When a substitutional Ti impurity at the Ta site in rhombohedral Nb<sub>2</sub>Ta<sub>2</sub>HfC<sub>5</sub> (space group R-3m, No. 166) (1 of 8 replaced) is calculated with r²SCAN, the cell length a is 3.182 Å, the lattice parameter c is 38.92 Å, the mean distance between the dopant and its 6 nearest neighbours is 2.221 Å and the relative variation of the volume per atom is -0.387 %.
When Zr substituting for Al (site 1 of 2) in D022 TiAl3 (space group I4/mmm) (1 in 27) is calculated with r²SCAN, the cell length a is 3.860 Å, the lattice parameter c is 8.539 Å, the mean distance between the dopant and its 12 nearest neighbours is 2.881 Å and the relative variation of the volume per atom is 1.619 %.
When a substitutional Br impurity at the S site (next to 2 Mo and 1 Ta) in orthorhombic MoNbTa<sub>2</sub>S<sub>8</sub> (space group Pmm2, No. 25) (1 of 16 replaced) is calculated with r²SCAN+D3(BJ), the cell length a is 3.300 Å, the b is 12.32 Å, the lattice parameter c is 5.718 Å, the mean distance between the dopant and its 3 nearest neighbours is 2.624 Å and the relative variation of the volume per atom is 1.133 %.
When a substitutional B impurity at the Be site in tetragonal BeCN<sub>2</sub> (space group I-42d, No. 122) (1 of 12 replaced) is calculated with r²SCAN, the cell length a is 7.676 Å, the lattice parameter c is 5.023 Å, the mean distance between the dopant and its 4 nearest neighbours is 1.577 Å and the relative variation of the volume per atom is -1.778 %.
We ran r²SCAN on Au6Ag5Cu (space group Immm) and found that its cell length a is 4.070 Å, its b is 8.145 Å and its lattice parameter c is 12.26 Å.
When a substitutional Ru impurity at the Si site in zircon-type HfSiO<sub>4</sub> (1 of 8 replaced) is calculated with HSE, the cell length a is 6.604 Å, the lattice parameter c is 6.051 Å, the mean distance between the dopant and its 4 nearest neighbours is 1.839 Å and the relative variation of the volume per atom is 1.938 %.
When a substitutional Cd impurity at the Ga site (next to 6 Co and 2 Fe) in monoclinic Ga<sub>6</sub>Co<sub>5</sub>Fe (space group C2/m, No. 12) (1 of 12 replaced) is calculated with r²SCAN, the cell length a is 7.023 Å, the b is 12.15 Å, the lattice parameter c is 4.054 Å, the mean distance between the dopant and its 8 nearest neighbours is 2.579 Å and the relative variation of the volume per atom is 2.271 %.
When a substitutional Nb impurity at the In site in wolframite TaInO<sub>4</sub> (space group P2/c, No. 13) (1 of 4 replaced) is calculated with HSE, the cell length a is 4.832 Å, the b is 5.780 Å, the lattice parameter c is 5.181 Å, the mean distance between the dopant and its 6 nearest neighbours is 2.140 Å and the relative variation of the volume per atom is -0.309 %.
When a substitutional Na impurity at the K site in rhombohedral K<sub>3</sub>B<sub>6</sub>O<sub>10</sub>Br (space group R3m, No. 160) (1 of 6 replaced) is calculated with HSE, the cell length a is 10.08 Å, the lattice parameter c is 8.950 Å, the mean distance between the dopant and its 6 nearest neighbours is 2.747 Å and the relative variation of the volume per atom is -1.218 %.
We ran r²SCAN on orthorhombic CuPt<sub>3</sub>Ca<sub>2</sub>As<sub>4</sub> (space group C222, No. 21) and found that its cell length a is 6.068 Å, its b is 6.092 Å and its lattice parameter c is 10.24 Å.
We ran r²SCAN on a substitutional Si impurity at the Al site (6-fold site) in monoclinic Al<sub>7</sub>Cu<sub>2</sub>Sc<sub>3</sub> (space group C2/m, No. 12) (1 of 21 replaced) and found that its cell length a is 9.170 Å, its b is 5.295 Å, its lattice parameter c is 8.767 Å, its mean distance between the dopant and its 6 nearest neighbours is 2.635 Å and its relative variation of the volume per atom is -0.790 %.
We ran r²SCAN on B20 NiSi (space group P213) and found that its cell length a is 4.465 Å.
When a substitutional In impurity at the Tl site in Pt<sub>2</sub>Tl<sub>2</sub>O<sub>7</sub> pyrochlore (1 of 8 replaced) is calculated with r²SCAN, the cell length a is 10.16 Å, the mean distance between the dopant and its 8 nearest neighbours is 2.334 Å and the relative variation of the volume per atom is -0.704 %.
We ran HSE on a substitutional B impurity at the Ga site (site 2 of 7) in monoclinic ordered Ga<sub>0.875</sub>Al<sub>0.125</sub>P (space group Cm, No. 8) (doped with 7.14% boron) and found that its cell length a is 12.85 Å, its b is 3.813 Å, its lattice parameter c is 13.20 Å, its mean distance between the dopant and its 4 nearest neighbours is 2.095 Å and its relative variation of the volume per atom is -3.405 %.
When CaScCuSe3 (space group P21/m) is calculated with HSE, the cell length a is 7.970 Å, the b is 3.902 Å, the lattice parameter c is 8.821 Å, the calculated density is 4.811 g/cc, the mean nearest-neighbour distance is 2.628 Å and the cell angle beta (conventional cell) is 104.1 °.
When NbMo2Se6 (space group Cm) is calculated with r²SCAN+D3(BJ), the cell length a is 12.83 Å, the b is 3.365 Å, the lattice parameter c is 10.05 Å, the calculated density is 6.745 g/cc, the mean nearest-neighbour distance is 2.535 Å and the cell angle beta (conventional cell) is 120.6 °.
When a substitutional Sn impurity at the Bi site in tetragonal BiCoLa<sub>3</sub> (space group I4/mcm, No. 140) (1 of 6 replaced) is calculated with r²SCAN, the cell length a is 7.579 Å, the lattice parameter c is 10.52 Å, the mean distance between the dopant and its 12 nearest neighbours is 3.741 Å and the relative variation of the volume per atom is -0.258 %.
We ran r²SCAN on Ga substituting for In in Sr6In2NF (space group Fm-3m) (1 in 8) and found that its cell length a is 10.56 Å, its mean distance between the dopant and its 12 nearest neighbours is 3.711 Å and its relative variation of the volume per atom is -0.520 %.
We ran HSE on a substitutional Si impurity at the Ge site in monoclinic CaGeP<sub>2</sub>O<sub>8</sub> (space group C2/c, No. 15) (1 of 4 replaced) and found that its cell length a is 15.83 Å, its b is 5.045 Å, its lattice parameter c is 7.806 Å, its mean distance between the dopant and its 6 nearest neighbours is 1.779 Å and its relative variation of the volume per atom is -1.073 %.
As measured, ZnSe (zincblende, F-43m) has a density of 5.27 g/cm³. We ran r²SCAN on ZnSe (space group Fm-3m) and found that its cell length a is 5.317 Å, its calculated density is 6.378 g/cc, its mean nearest-neighbour distance is 2.659 Å and its mean Zn–neighbor distance (6 nearest neighbors) is 2.659 Å.
In experiments on TiO2 (Pbcn), a = 4.531, b = 5.501, c = 4.906 Å (powder, on the paper's own axes) and the density is 4.33 g/cm³ (columbite TiO2-II). When TiO2-II (space group Pbcn) is calculated with HSE, the cell length a is 4.534 Å, the b is 5.492 Å, the lattice parameter c is 4.883 Å, the calculated density is 4.363 g/cc, the mean nearest-neighbour distance is 1.868 Å and the mean Ti–neighbor distance (6 nearest neighbors) is 1.965 Å.
We ran r²SCAN on a substitutional Li impurity at the Hg site in tetragonal InHg<sub>2</sub>AgTe<sub>4</sub> (space group I-42m, No. 121) (1 of 8 replaced) and found that its cell length a is 6.534 Å, its lattice parameter c is 12.88 Å, its mean distance between the dopant and its 4 nearest neighbours is 2.735 Å and its relative variation of the volume per atom is -1.439 %.
When a substitutional Fe impurity at the W site (site 2 of 2) in orthorhombic MoW<sub>2</sub>NbS<sub>8</sub> (space group Pmm2, No. 25) (1 of 4 replaced) is calculated with rev-vdW-DF2, the cell length a is 3.209 Å, the b is 12.06 Å, the lattice parameter c is 5.559 Å, the mean distance between the dopant and its 6 nearest neighbours is 2.344 Å and the relative variation of the volume per atom is -1.154 %.
When V substituting for Mo (site 1 of 2) in Mo2SnS6 (space group P3m1) (1 in 8) is calculated with r²SCAN+rVV10, the cell length a is 3.317 Å, the lattice parameter c is 18.30 Å, the mean distance between the dopant and its 6 nearest neighbours is 2.389 Å and the relative variation of the volume per atom is -0.634 %.